Computed values

According to DFT-HSE06, Ca3SbBrCl2 (space group P4/mmm) has a volume of 31.3 Å³ per atom.
According to HSEsol, In7 Ti1 (space group Fm-3m) has a volume of 22.7 Å³ per atom.
At the DFT-PBEsol level, Hf1 O8 Ta2 V1 (space group C222) (at 12 GPa) shows a volume of 11.7 Å³ per atom.
At the PET-MAD-S 1.6 (machine-learned potential) level, Bi1 O2 Sr2 Te3 Y1 (space group Cm) (+1.2% biaxial strain in the (001) plane) shows a volume of 28.5 Å³ per atom.
At the rev-vdW-DF2 level, Nb2Sn3SSe9 (space group P3m1) (+4.5% biaxial strain in the (0001) plane) shows a volume of 25.3 Å³ per atom.
At the DFT-PBEsol level, Hf1 La2 O6 Sr1 (space group R-3) shows a volume of 15.6 Å³ per atom.
According to DFT-HSE06, La1 N2 O1 Ta1 (space group P4mm) has a volume of 13.5 Å³ per atom.
At the DFT-HSE06 level, Hg1 Mg6 S2 Te8 Zn3 (space group Cm) (-1% biaxial strain in the (100) plane) shows a volume of 29.9 Å³ per atom.
In experiments on Co1 Pt1 (P4/mmm), the volume is 13.34 Å³/atom (diffraction). According to DFT-r2SCAN, Co1 Pt1 (space group P4/nmm) has a volume of 13.2 Å³ per atom.
According to SevenNet-l3i5 (machine-learned potential), Fe1 In5 Ru4 (space group P4/mmm) has a volume of 17.1 Å³ per atom.
According to DFT-PBEsol, Zr2Ti4GeAs2 (space group Amm2) (at 3 GPa) has a volume of 16.9 Å³ per atom.
At the PET-OMat-S (machine-learned potential) level, ordered ZrSb0.5P0.5 (space group P6_3/mmc) shows a volume of 21.4 Å³ per atom.